{"formula": "rhombohedral BTO", "case": "ε_biax = +0.8% in the (11-20) plane", "xc": "MACE-MPA-0 (machine-learned potential)", "volume [Å³ per atom]": 13.7, "expt.": "unstrained BaTiO3 (R3m): volume = 12.84 Å³/atom (diffraction)"}
{"formula": "mercury zinc tin telluride (HgZn2Sn2Te5)", "sg": "Imm2", "xc": "r²SCAN", "volume [Å³ per atom]": 27.9}
{"formula": "zinc metagermanate", "sg": "Amm2", "xc": "rigid-ion Morse (force field)", "volume [Å³ per atom]": 14.0}
{"formula": "intermetallic IrPdCuGa", "sg": "F-43m", "case": "ε_biax = -1% in the (001) plane", "xc": "PET-MAD-S 1.6 (machine-learned potential)", "volume [Å³ per atom]": 13.3}
{"formula": "WO3", "sg": "Pbcn", "case": "+1% uniaxial strain along [100]", "xc": "CHGNet 0.3.0 (machine-learned potential)", "remark": "doubtful", "volume [Å³ per atom]": 14.5, "expt.": "unstrained WO3 (P21/c): volume = 13.24 Å³/atom (diffraction)"}
{"formula": "Na2In3BrCl4", "sg": "C2/m", "xc": "GGA-PBEsol", "volume [Å³ per atom]": 27.6}
{"formula": "tin mercury zinc telluride (SnHg2ZnTe4)", "sg": "Pmm2", "xc": "MACE-MPA-0 (machine-learned potential)", "volume [Å³ per atom]": 37.7}
{"formula": "intermetallic AuInSn2", "sg": "P4/mmm", "xc": "N12", "volume [Å³ per atom]": 23.6}